Calculated properties

Compound, Space group, System, Method, Volume [Å³ per atom], measured
NbNi₂Si, Fm-3m, -, hybrid DFT (HSE06), 12.5, -
O3-LiCoO₂, -, -, DFT-PBEsol, 7.9, volume = 8.06 Å³/atom (diffraction)
ordered BaSe₀.₈Te₀.₂, I4/m, -, DFT-PBEsol, 36.5, -
ZnGaSnBi₃, Imm2, -, DFT-PBEsol, 33.4, -
BiI₂, C2/m, -, PET-OMAD-S+D3(BJ) (machine-learned potential), 36.3, -
TaCo₂Al, Fm-3m, -, MACE-MPA-0 (machine-learned potential), 12.9, -
Cu3P, Pm-3m, -, optB88-vdW, 21.7, Cu3P (P63cm): volume = 12.48 Å³/atom (diffraction)
FeAu₄Cu₃, Pmmm, -, DFT-PBEsol, 14.4, -
ZrAu₂Al, P6₃/mmc, -1.6% biaxial strain in the (0001) plane, DFT-PBEsol, 17.8, -
La₂Y₃PdPt, P-1, +0.75% biaxial strain in the (001) plane, DFT-PBEsol, 27.2, -
Hf₂PtS₆, R-3, at 2 GPa, r2SCAN+D3(BJ), 20.2, -
V2GaSi, P63/mmc, -, AM05, 14.7, -